| Crystal | Symmetry | System | lab value | Functional | Remark | Result |
|---|---|---|---|---|---|---|
| Al$_{5}$Cu$_{3}$NiRh | #99 | -2% biaxial strain in the (100) plane | - | r²SCAN | - | density of states within about 0.2 eV of the Fermi energy 0.265 states/eV per atom; strain-induced change in total energy 4.709 meV per atom; mean in-plane stress (negative in compression) -2.917 GPa |
| KrF$_{2}$ | #225 | at 4 GPa | - | optPBE-vdW | doubtful: it includes the strain energy of another functional's geometry | relative enthalpy ΔH vs. the I4/mmm polymorph 672.0 meV per atom |
| Zr$_{4}$CoN$_{5}$ | #87 | no spin | - | r2SCAN+rVV10 | doubtful: it includes the strain energy of another functional's geometry | total energy with respect to the ferromagnetically initialised solution 1393 meV per Co atom |
| ZnCu$_{2}$GeTe$_{4}$ | #82 | - | - | HSE06 | - | calculated E$_{g}$ 0.6 eV |
| BiCs$_{6}$SbS$_{6}$ | #160 | - | - | HSE06 | - | conduction-band effective mass 0.79 mₑ |
| CrTe$_{5}$ | #63 | - | - | rVV10 | - | ΔE$_{f}$ 0.1 eV atom⁻¹ |
| Mn3TeO6 | R-3 | - | band gap = 2.6 eV (powder, UV-vis diffuse reflectance) | HSEsol | - | calculated E$_{g}$ 1.9 eV |
| HfGeO$_{4}$ | #119 | on the lattice of TiGeO4 | - | mBJ | - | calculated minimum direct band gap 6.337 eV |
| anatase TiO$_{2}$ | #141 | +0.75% shear strain between [001] and [110] | - | r²SCAN | - | strain-induced change in total energy 0.106 meV per atom; stress in shear 0.399 GPa |
| Al$_{3}$Ag$_{7}$ | #12 | +2.25% shear strain between [001] and [010] | - | r²SCAN | - | avg. NN distance r$_{NN}$ 2.776 Å; shortest Al–neighbor distance in the first coordination shell 2.761 Å; maximum distance from Al to its first-shell neighbors 2.989 Å |
| CoNi3Cu2 | P3m1 | +1.2% uniaxial strain along [11-20] | - | PBEsol | - | average lateral strain -0.356 % |
| Pd$_{18}$Ta$_{2}$InCd$_{3}$ | #107 | - | - | r²SCAN | - | cell volume per atom 16 Å^3/atom |
| NbO2 | I41/amd | - | NbO2 (tetragonal, I41/a): shear modulus = 97.7 GPa (298 K, Hill average from single-crystal constants, ultrasonic pulse), Poisson's ratio = 0.319 (296 K, Hill average from single-crystal constants, ultrasonic pulse), longitudinal speed of sound = 7.832 km/s (296 K, Hill average from single-crystal constants, ultrasonic pulse) | HSE06 | - | density of states within about 0.2 eV of the Fermi energy 0.182 states/eV per atom; arithmetic mean of the Voigt and Reuss shear moduli 109.3 GPa; E$_{VRH}$ 280.1 GPa; E − E(I41/a) 99.92 meV per atom; ν (Hill average) 0.281; isotropic aggregate V$_{P}$ 7.780 km/s |
| Cu$_{5}$Au$_{4}$Co | #156 | - | - | PBEsol+DMFT | - | long-time d-shell moment in the paramagnet (maximum over sites) 1.779 Bohr magnetons; maximum equal-time d-shell moment 1.954 Bohr magnetons |
| inverse Heusler CoMn$_{2}$Ge | #216 | -1.5% biaxial strain in the (001) plane | - | LDA | - | atomic orbital magnetic moment (most magnetic element) 0.013 Bohr magnetons; strain-induced change in total energy 2.671 meV per atom; mean in-plane stress (negative in compression) -2.744 GPa |
| RuScLi$_{2}$O$_{6}$ | #225 | - | - | MACE-MPA-0 (machine-learned potential) | - | ΔE$_{f}$ -1.8 eV atom⁻¹ |
| MoNi4 | I4/m | -1% biaxial strain in the (110) plane | unstrained MoNi4 (I4/m): volume = 11.66 Å³/atom (diffraction) | r²SCAN | - | cell volume per atom 11 Å^3/atom |
| RbBrCl$_{2}$ | #166 | -2% biaxial strain in the (0001) plane | - | HSE06 | - | conduction-band effective mass 0.99 mₑ |
| MnCdSe$_{2}$ | #8 | +1.6% biaxial strain in the (001) plane | - | mBJ | - | net magnetization 0.0 μB/atom |
| AgNiRu$_{2}$Co$_{2}$ | #38 | - | - | SevenNet-0 (machine-learned potential) | - | bulk elastic modulus 190 GPa |
| D019 Ir$_{3}$W | #194 | -1.6% biaxial strain in the (11-20) plane | - | mBEEF | - | density of states within about 0.2 eV of the Fermi energy 0.506 states/eV per atom |
| Y4TiN5 | I4/m | - | - | PBEsol | - | cell volume per atom 13 Å^3/atom |
| BiPTe2S4 | P1 | - | - | RPA@r2SCAN | doubtful: it includes the strain energy of another functional's geometry | ΔE$_{f}$ -0.2 eV atom⁻¹ |
| InAu$_{2}$Ti$_{3}$ | #123 | - | - | LDA | doubtful: it includes the strain energy of another functional's geometry | ΔE$_{f}$ -0.4 eV atom⁻¹ |
| Rb2MoOCl5 | No. 107 | under biaxial strain of -1% in the (110) plane | - | OFR2 | - | calculated E$_{g}$ 1.0 eV |
| Al$_{7}$GaP$_{2}$As$_{6}$ | #6 | -1% biaxial strain in the (100) plane | - | PET-MAD-S 1.6+D3(BJ) (machine-learned potential) | - | strain-induced change in total energy 1.751 meV per atom; mean in-plane stress (negative in compression) -1.315 GPa |
| C$_{2}$H$_{4}$N$_{2}$NiO$_{4}$ | #14 | - | - | rVV10 | not the ground state; without LO-TO splitting | highest Γ-point phonon frequency 3463 1/cm |
| ZnCu$_{2}$GeS$_{4}$ | #1 | - | - | PBEsol | - | cell volume per atom 18 Å^3/atom |
| VWS4 | C2/m | - | - | r2SCAN+D3(BJ) | - | cell volume per atom 17 Å^3/atom |
| PbCa$_{2}$Cl$_{6}$ | #162 | P-31m order with 33% unlike pairs | - | r2SCAN+D3(BJ) | - | ΔE$_{f}$ -2.3 eV atom⁻¹ |
| Sn$_{2}$VHfS$_{8}$ | #156 | +1% biaxial strain in the (0001) plane, other dimensions held | - | HSE06+D3(BJ) | doubtful | calculated E$_{g}$ 0.5 eV |
| PtCoBa$_{2}$N | #123 | - | - | HSEsol | not the ground state; doubtful | density of states within about 0.2 eV of the Fermi energy 0.309 states/eV per atom; arithmetic mean of the Voigt and Reuss shear moduli 30.90 GPa; E$_{VRH}$ 81.97 GPa; elastic constant C$_{11}$ 127.6 GPa; elastic constant C$_{12}$ 40.95 GPa; elastic constant C$_{13}$ 33.04 GPa |